Crystal, Space group, System, expt., Functional, Average volume per atom [Å3/atom]
In5GaAs6, P-4m2, -, -, LDA, 26.7
ZrSc5Ru2Pt4, I4/mmm, -, -, MACE-MPA-0 (machine-learned potential), 17.6
L12 FePd3, -, -, -, HSE06, 14.5
SnSe, R-3m, -, SnSe (Fm-3m): volume = 27.27 Å³/atom (diffraction), r2SCAN+rVV10+SOC, 28.6
3R-WS2, R3m, uniaxial strain ε = +1.2% along [1-100], unstrained WS2 (R3m): volume = 17.74 Å³/atom (diffraction), rev-vdW-DF2, 18.1
LiCu2VS3Se, Cm, -, -, r2SCAN+SOC, 21.9
orthorhombic CaGeO3 perovskite, -, uniaxial strain ε = +1% along [001], unstrained CaGeO3 (Pnma): volume = 10.32 Å³/atom (diffraction), r²SCAN, 10.4
Ir3CuAl4, P4/mmm, -, -, r²SCAN, 13.3
MoRuIrO6, P3m1, +1% biaxial strain parallel to (0001), -, HSE12s, 9.5
In2Al3P5, I-4m2, -, -, GGA-PBEsol, 22.3
SrPt2Cd3, P6/mmm, -, -, GGA-PBEsol, 21.4
SnPt2S2Se4, C2/m, -, -, HSE06+D3(BJ), 20.3
Cd3HgS2Se2, R3m, +3% biaxial strain parallel to (10-10), -, Stillinger-Weber (force field), 27.3
CsCl-type MgLa, -, -, volume = 31.05 Å³/atom (diffraction), AM05, 30.0
Sr2Ir2GaSn, P4mm, -, -, LDA, 23.2
TaPtAl, I4mm, -, -, HSE03, 15.5
CdHg2Zn2Te5, R3m, -, -, PET-OMat-S (machine-learned potential), 33.8
InGa2AlAs4, I-42m, -, -, r2SCAN+SOC, 24.1
Sr2AgAu3Al6, P-6m2, -, -, GGA-PBEsol, 19.6
ZnInGaTeS3, P1, -, -, GGA-PBEsol, 24.2
KBeP, P-6m2, -, -, GGA-PBEsol, 20.4
Cs2KCl3, P-3m1, -, -, PET-MAD-S 1.6 (machine-learned potential), 38.5
HfNbMo2C4, Pmm2, -, -, GGA-PBEsol, 10.8
K2AuBr2Cl2, Cmmm, -, -, GGA-PBEsol, 30.8
TeSe3O, P1, +2% biaxial strain in the (010) plane, -, r²SCAN, 28.5
Li2InRhO4, P2/m, -, -, optB88-vdW, 10.3
LiCa4B3N6, Im-3m, -, volume = 12.86 Å³/atom (diffraction), HSE06, 12.8
KIrS2, R3m, +3% uniaxial strain along [0001], -, PET-OMAD-S+D3(BJ) (machine-learned potential), 19.3
HfZrMoRh, P4mm, -, -, HSE06, 17.7
MgInIBrCl, Pmmm, -, -, BEEF-vdW, 32.2
Pb5SnS5Se, P3m1, -, -, AM05, 25.9
Ge2SSe, R-3m, -, -, PET-OMAD-S (machine-learned potential), 20.2